Calculated properties

Q: What does r²SCAN give for BaNiSe₂O₈ in R3̄, no. 148?
A: The largest spin moment on one atom is 1.701 μB and the median energy of the optical transitions is 9.957 eV.

Q: What does GGA-PBEsol give for an atomically thin sheet of PuCl₃?
A: The largest spin moment on one atom is 4.639 μB.

Q: What does HSE give for MnNb₂O₆ in P4₂/mnm, no. 136?
A: The largest spin moment on one atom is 4.384 μB.

Q: What does HSE give for Sr₂CaRuO₆ in I4/m, no. 87 (-2.4% biaxial strain parallel to (001))?
A: The largest spin moment on one atom is 1.170 μB, the energy relative to the unstrained cell is 11.58 meV/atom and the mean in-plane stress, positive in tension is -5.955 GPa.

Q: What does PBEsol+SOC give for AmO₂ in Fm3̄m, no. 225 (+1.5% biaxial strain parallel to (001))?
A: The largest spin moment on one atom is 4.863 μB and the largest orbital moment on one atom, in size is 1.652 μB.

Task: estimate the HSE result for MnH₂ in I4/mmm, no. 139 (remark: not the ground state; doubtful: differences from other cells or methods may come from unequal k-meshes, smearings or other settings).
Answer: largest spin moment on one atom 3.153 μB

Task: estimate the r²SCAN result for H₄CoO₂F₂ in C2/m, no. 12.
Answer: largest spin moment on one atom 2.738 μB

Task: estimate the optB88-vdW result for BiFeO3 in P4mm.
Answer: largest spin moment on one atom 3.676 μB
In the lab, BiFeO3 (rhombohedrally distorted perovskite, R3c) shows an ordered moment of 4.11 μB (single crystal, for Fe).

Task: estimate the rSCAN result for BaCo₂Cl₆ in P3̄1m, no. 162.
Answer: largest spin moment on one atom 2.579 μB

Q: What does r2SCAN+rVV10 give for thortveitite-type Mn₂V₂O₇ (-2.4% biaxial strain parallel to (001))?
A: The largest spin moment on one atom is 4.060 μB.
Experiment gives unstrained Mn2V2O7 (alpha, triclinic, P-1) an ordered moment of 5.19 μB (single crystal, for Mn, 4 K, single-crystal neutron diffraction refinement).

Task: estimate the HSE result for C₁₀H₂₂MnN₄O₁₆P₄ in P1̄, no. 2 (2.5 GPa).
Answer: largest spin moment on one atom 4.404 μB

Task: estimate the HSE result for Ce₂MoO₆ in I4̄2m, no. 121.
Answer: largest spin moment on one atom 0.949 μB

Task: estimate the HSE result for ScFeO₃ in P4mm, no. 99.
Answer: largest spin moment on one atom 4.070 μB and median energy of the optical transitions 8.323 eV
In experiments on ScFeO3 (R3c), the ordered moment is 3.71 μB (for Fe, roughly, at 5 K).

Task: estimate the HISS result for Nb₂Cr₂CN₂ in Imm2, no. 44.
Answer: largest spin moment on one atom 2.755 μB

Q: What does MS0 give for ScTi₂FeO₆ in R3, no. 146?
A: The largest spin moment on one atom is 3.633 μB.

Q: What does N12 give for K₂BaMnV₂O₈ in P3̄m1, no. 164?
A: The largest spin moment on one atom is 4.365 μB.

Q: What does mBEEF give for CsMoSO₆ in P312, no. 149?
A: The largest spin moment on one atom is 0.824 μB.

Task: estimate the PBEsol+SOC result for NaReF6 in R-3m.
Answer: largest spin moment on one atom 1.440 μB and largest orbital moment on one atom, in size 0.654 μB

Q: What does OFR2 give for Li₂MoF₆ in P312, no. 149 (-1.5% biaxial strain parallel to (0001))?
A: The largest spin moment on one atom is 1.664 μB, the energy relative to the unstrained cell is -5.023 meV/atom and the mean in-plane stress, positive in tension is -1.194 GPa.

Q: What does HSE give for V2CrS4Se2 in P3m1 (+1.5% biaxial strain in the (0001) plane) (remark: doubtful: the run may have ended in a false, metastable or unconverged electronic or spin state)?
A: The largest spin moment on one atom is 1.128 μB.

Task: estimate the mBEEF result for CsPuCO₅ in P6₃/mmc, no. 194.
Answer: largest spin moment on one atom 3.273 μB

Task: estimate the SOGGA11 result for CoGaB2O6 in R-3 (spins alternating (0001) planes).
Answer: largest spin moment on one atom 0.000 μB

Q: What does DFT-LDA give for CdIrF₆ in R3̄, no. 148 (remark: doubtful: the smearing may have much effect on the result)?
A: The largest spin moment on one atom is 0.558 μB.

Q: What does HSE give for KMnOSe in P4/nmm (remark: not the ground state)?
A: The largest spin moment on one atom is 4.266 μB.

Q: What does B1WC give for Li₃CeSb₂ in P3̄m1, no. 164 (shear strain of +1.2% between the [112̄0] and [11̄00] directions)?
A: The largest spin moment on one atom is 0.986 μB.

Task: estimate the r2SCAN+SOC result for Cr₂S₂ClI in Pmm2, no. 25.
Answer: largest spin moment on one atom 3.076 μB and largest orbital moment on one atom, in size 0.021 μB

Task: estimate the SCAN0 result for Ho2CN2O2 in P-3m1.
Answer: largest spin moment on one atom 3.967 μB

Task: estimate the HSE result for LuCoGaO₄ in Cm, no. 8 (3 GPa).
Answer: largest spin moment on one atom 2.608 μB

Task: estimate the r²SCAN result for Mn2CoAl in F-43m (-1.5% biaxial strain in the (110) plane).
Answer: largest spin moment on one atom 3.607 μB, energy relative to the unstrained cell 6.220 meV/atom and mean in-plane stress, positive in tension -5.157 GPa

Q: What does rVV10 give for C₁₀H₁₀FeN₄O₁₀ in P1̄, no. 2 (3 GPa)?
A: The largest spin moment on one atom is 3.482 μB.

Q: What does GGA-PBEsol give for Sr₂MnWO₆ in P2₁/c, no. 14 (remark: not the ground state)?
A: The largest spin moment on one atom is 4.119 μB.
As measured, it has an ordered moment of 4.54 μB (for Mn, 2.4 K, neutron powder diffraction).

Q: What does DFT-LDA give for an atomically thin sheet of CrPS₄?
A: The largest spin moment on one atom is 3.077 μB.